Calculated properties

According to DFT (PBE), zinc-blende copper(I) chloride (F-43m) ((110) plane strained biaxially by +1.5%) has a density ρ of 4.070 g/cm³, an average distance from each atom to its closest neighbor of 2.351 angstrom, a smallest first-neighbour distance of copper of 2.351 angstrom, a largest Cu–ligand distance in the first coordination shell of 2.369 angstrom and an out-of-plane strain normal to (110) of -1.842 %. When unstrained CuCl (γ, zincblende, F-43m) is measured, the density is 4.14 g/cm³.
According to r2SCAN meta-GGA, Hf2GeSn (R3m) has an electronic density of states near the Fermi level (within about 0.2 eV) of 0.412 states/eV per atom and a Fermi-surface average of vF of 4.918 10⁵ m/s.
According to HSE03, BiAsSb6Se12 (Pm) ((001) plane strained biaxially by +1%) (remark: doubtful: the gap is so narrow that the bands may be crossed or inverted) has a theoretical lowest direct bandgap of 0.033 eV.
According to optB88-vdW, CdZnSe2 (P-3m1) has a conduction-band effective mass of 0.10 mₑ.
According to r2SCAN+rVV10, SnMoS4 (P-6m2) has an average volume per atom of 20 Å^3/atom.
According to DFT-LDA, L10 iron platinum (P4/mmm) ((001) plane strained biaxially by -0.5%) (remark: without LO-TO splitting) has an ω_max(Γ) of 241 1/cm.
According to EAM (force field), CoFe (Pm-3m) (+2% uniaxial strain along [111]) has an average volume per atom of 11 Å^3/atom. When unstrained CoFe (Pm-3m) is measured, the volume is 11.66 Å³/atom (diffraction).
At the DFT (PBE) level, HfNbSi2 (Cmmm) shows an electronic density of states near the Fermi level (within about 0.2 eV) of 0.541 states/eV per atom.
At the DFT (PBE) level, YIn2GaO6 (R3) shows a conduction-band effective mass of 0.26 mₑ.
At the r2SCAN meta-GGA level, GaSc3O6 (Cm) (remark: doubtful: it includes the strain energy of another functional's geometry) shows a formation energy from the elements of -3.3 eV per atom.
According to DFT (PBE), cubic strontium titanate (Pm-3m) (at p = 8 GPa) has an average ε∞ of 6.251, a long-wavelength refractive index n∞ averaged over polarisation directions of 2.500 and a birefringence n∥ − n⊥ relative to the optic axis of 0.000. In the lab, SrTiO3 (Pm-3m) at ambient pressure shows an electronic permittivity of 6.1 (from refractive index squared) and a refractive index of 2.41 (visible light). In the lab, SrTiO3 (phase not stated) at ambient pressure shows a size of the birefringence of 0.001 (single crystal, 99% 18O-substituted, ferroelectric, approximate low-temperature maximum, zero field, rotating analyzer).
According to DFT-LDA, Cd5ZnS3Se3 (P3m1) has a direction-averaged hole mass mh (harmonic mean) of 0.231 mₑ.
According to DFT-LDA, ZrNbN2 (I41/amd) (+2% biaxial strain in the (001) plane) has a N(EF) of 0.463 states/eV per atom and an average in-plane stress (tensile positive) of 13.35 GPa.
At the PBE+D3(BJ) level, Ta2PbS6 (C2/m) shows a Pb-site bond length averaged over the 4 nearest neighbours of 2.950 angstrom.
At the r2SCAN meta-GGA level, GeTiO4 (F-43m) shows an arithmetic mean of the Voigt and Reuss shear moduli of 22.60 GPa, a VRH Young's modulus of 63.49 GPa, an elastic modulus C11 of 129.7 GPa, an elastic modulus C12 of 101.6 GPa and an elastic modulus C44 of 31.13 GPa.
At the DFT (PBEsol) level, Sr2HfTiO6 (P4/mmm) shows an average volume per atom of 13 Å^3/atom.
At the SevenNet-l3i5 (machine-learned potential) level, B2 TiRu (Pm-3m) (+0.8% biaxial strain in the (110) plane) shows a lowest zone-center optical phonon frequency (negative if imaginary) of 137.6 1/cm.
At the vdW-DF-cx level, NbSnPtS6 (Cm) ((010) plane strained biaxially by -2.4%) shows an electronic density of states near the Fermi level (within about 0.2 eV) of 0.428 states/eV per atom.
According to PBE+D3(BJ), VSnSe2S2 (P3m1) (-4.5% strain along [1-100], no Poisson relaxation) has a magnetic moment of 0.2 μ_B/atom.
According to DFT (PBE), Ba2Zr2N3F3 (P-4m2) has a formation energy from the elements of -2.3 eV per atom.
At the DFT (PBE) level, NaCu4Se3 (P4/mmm) shows an electronic density of states near the Fermi level (within about 0.2 eV) of 0.388 states/eV per atom.
At the HSE06@PBE level, Ca2NF (calcium nitride fluoride) (P-3m1) shows a theoretical lowest direct bandgap of 2.547 eV.
According to B3LYP, Ga3PAs2 (P3m1) has a theoretical band gap of 1.6 eV.
According to DFT (PBEsol), ZnSiN2 (zinc silicon nitride) (R3m) has a conduction-band effective mass of 0.20 mₑ.